orthorhombic Bi1 Na1 S2(010) slab (Fdd2, no. 43), t_film = 5.8 Å
functional: DFT (PBE)
calculated band gap: 1.02 eV
lab value: Bi1 Na1 S2 (alloy, Fm-3m): band gap = 1.4 eV (nanostructure, optical absorption)

rhombohedral Sc2 Se1 Te2 (R3m, no. 160)
functional: PBE+D3(BJ)
volume: 26.9 Å³ per atom

In1 P1, (001) thin film, thickness of about 14 Å, with substitution of the outermost In by Ga
functional: DFT-LDA
remark: doubtful
density of states within about 0.2 eV of the Fermi level: 0.570 states/eV per atom

Mg10InAs (Amm2), neutral As-on-Mg antisite (site 1 of 7), 36-atom cell
functional: DFT (PBEsol)
density of states within about 0.4 eV of the Fermi level: 0.398 states/eV per atom

Ag3Cu3Sn2 (Pm)
functional: MACE-MPA-0 (machine-learned potential)
shear modulus (Hill average): 16.17 GPa
Young's modulus (Hill average): 45.15 GPa
Poisson's ratio (Hill average): 0.396

monoclinic O3 Sn1 Zn1 (C2/m, no. 12), indium replacing tin (In_{Sn}), substitution level 1/6
functional: DFT (PBEsol)
net spin moment of the cell: 1 μB
largest spin moment on one atom: 0.118 μB

CoSn2 (I4/mcm), (101) surface, 10.2 Å film
functional: r2SCAN+rVV10
work function: 4.45 eV

tetragonal N1 Nb1(110) slab (I4_1md, no. 109), t_film = 6.2 Å
functional: DFT (PBE)
surface energy: 2.73 J/m²

Ga3PAsSb (Imm2)
functional: DFT (PBEsol)
bulk modulus: 66 GPa

orthorhombic RuTe2(010) slab, t_film = 12.8 Å
functional: DFT (PBE)
electron affinity: 4.55 eV

trigonal C1 Ge7 (P3m1, no. 156), neutral vacancy on the germanium sublattice (V_{Ge}) (site 5 of 7), supercell size: 32 atoms, chemical potential limit: Ge-rich
functional: DFT (PBEsol)
formation energy: 1.66 eV

B1 HfC(001) slab, t_film = 9.3 Å
functional: DFT (PBEsol)
work function: 4.10 eV
lab value: HfC (Fm-3m): work function = 3.4 eV